Simulation summary

Q: What does r²SCAN give for NaFe6Ge6 (Immm, No. 71)?
A: The modulus of elasticity in shear is 82 GPa and the elastic modulus (E) is 200 GPa.

Q: What does r²SCAN give for anti-Ruddlesden-Popper Sr4P2O?
A: The r2SCAN electronic dielectric constant is 6.33.

Q: What does PBEsol+DMFT at 600 K with a fixed double counting, paramagnetic give for Mn3Al2B2 (Cmmm, No. 65)?
A: The band gap of the paramagnetic state from DMFT is 0.0 eV, the largest single-axis instantaneous local moment from dynamical mean-field theory is 2.70 μB and the maximum persistent local magnetic moment along one axis in the paramagnetic state (DMFT) is 2.20 μB.

Task: estimate the r2SCAN+rVV10 result for SrPrMgRuO6 (Pc, No. 7).
Answer: ρ_calc 6.21 g/cm3 and formation energy with respect to competing phases -33 meV per atom

Q: What does r²SCAN give for CaLaGe2 (Amm2)?
A: The E_form is -0.8 eV per atom.

Q: What does r²SCAN give for the (111) surface of half-Heusler ScPtSb (F-43m) (remark: may be polar)?
A: The surface energy is 1.5 J/m2.

Task: estimate the r2SCAN+U result for Cs3Co2F9 (C2/c, No. 15).
Answer: modulus of elasticity in shear 11 GPa and elastic modulus (E) 29 GPa

Task: estimate the HSE result for Li4Ca(BO3)2 (Pnnm, No. 58).
Answer: computed band-gap energy 6.7 eV

Q: What does r²SCAN give for Mn4Co8GaSi3 (R-3m, No. 166)?
A: The modulus of elasticity in shear is 123 GPa and the elastic modulus (E) is 312 GPa.

Task: estimate the r²SCAN result for the (112) surface plane of Al4C2SeS (I-4, No. 82).
Answer: surface energy 1.4 J/m2

Task: estimate the r²SCAN result for Li2O (Fm-3m, No. 225).
Answer: r2SCAN electronic dielectric constant 2.74
In experiments on it, the electronic permittivity is 2.68 (infrared reflectivity).

Q: What does r²SCAN give for the (01-11) surface plane of Sr4Ni3O9 (P321, No. 150) (remark: may be polar)?
A: The surface energy is 1.2 J/m2.

Task: estimate the r2SCAN+U result for NaYMnWO6 (P2_1, No. 4).
Answer: volume 12 Å3/atom

Task: estimate the r²SCAN result for Hf3ZrN4 (Pm-3m, No. 221).
Answer: ρ_calc 12.11 g/cm3, formation energy with respect to competing phases 51 meV per atom, cohesive energy Ec 7.38 eV per atom and electronic DOS g(EF) 0.31 per eV per atom

Q: What does r2SCAN+rVV10 give for CaHgZn2Te4 (I-42m, No. 121)?
A: The E_form is -0.6 eV per atom.

Q: What does r²SCAN give for Mg3Rh4Pb (R-3m)?
A: The bulk elastic modulus is 139 GPa.

Q: What does r²SCAN give for the (110) surface plane of Cs2CoSe2 (Ibam, No. 72)?
A: The surface energy is 0.2 J/m2.

Task: estimate the r2SCAN+rVV10 result for Al2AsP (I-42d, No. 122).
Answer: E_form -0.7 eV per atom

Q: What does r²SCAN give for V2MoRe (Fm-3m)?
A: The volume is 14 Å3/atom.

Task: estimate the the RPA on a reaction (on r2SCAN's orbitals) result for Ag2SiS3 (P2_1/c, No. 14).
Answer: energy required to release solid sulfur (RPA) 0.41 eV per S atom

Q: What does r²SCAN give for the (012) surface plane of HgIn2Te2 (P2_1/m, No. 11)?
A: The surface energy is 0.2 J/m2.

Task: estimate the r²SCAN result for CaMgZnAs2 (P21/m) (no spin).
Answer: computed band-gap energy 1.0 eV

Q: What does HSE give for CuMg2InS4 (I-42m, No. 121)?
A: The computed minimum direct energy gap is 2.44 eV and the computed electronic band gap Eg with SOC included is 2.43 eV.

Task: estimate the r²SCAN result for Li2TeS3 (P21/c).
Answer: modulus of elasticity in shear 19 GPa and elastic modulus (E) 46 GPa

Task: estimate the HSE result for AgMgFeF6 (P-31c, No. 163).
Answer: volume 14 Å3/atom

Q: What does diffusion Monte Carlo on cohesion (with LDA's fixed nodes, against r2SCAN) give for Ba4SrO5 (I4/m, No. 87)?
A: The change in cohesive energy on going from DFT to diffusion QMC is -0.06 eV per atom.

Task: estimate the r2SCAN+rVV10 result for the (010) surface plane of Cs2SiO2S (C2/m, No. 12).
Answer: surface energy 0.3 J/m2

Q: What does r²SCAN give for HfMn2 (P6_3/mmc, No. 194)?
A: The maximum atomic magnetic moment μ_max is 3.20 μB, the magnetic polarization J is 0.00 T, the absolute spin polarisation at the Fermi level is 0.00 % and the energy by which FM order is favored over the best competing order is -231 meV per magnetic atom.

Q: What does r2SCAN+rVV10 give for In5P3S3 (Cm, No. 8)?
A: The ρ_calc is 4.44 g/cm3, the formation energy with respect to competing phases is 44 meV per atom and the cohesive energy Ec is 3.51 eV per atom.

Task: estimate the r²SCAN result for the (010) surface plane of Na3SbO4 (P2/c, No. 13).
Answer: surface energy 0.7 J/m2

Q: What does r²SCAN give for the (101) surface plane of LaRhHg (Cmcm, No. 63)?
A: The surface energy is 0.8 J/m2.

Q: What does HSE give for B1 SrO?
A: The bulk modulus calculated with the HSE06 hybrid functional is 92.6 GPa, the shear modulus calculated with the HSE06 hybrid functional is 59 GPa and the elastic modulus E at the HSE06 level is 147 GPa.
In the lab, SrO (Fm-3m) shows a bulk modulus of 91 GPa (powder, high-pressure X-ray diffraction), a shear modulus of 58.7 GPa (300 K, Hill average of single-crystal elastic constants) and a Young's modulus of 142.3 GPa (300 K, Hill average of single-crystal elastic constants).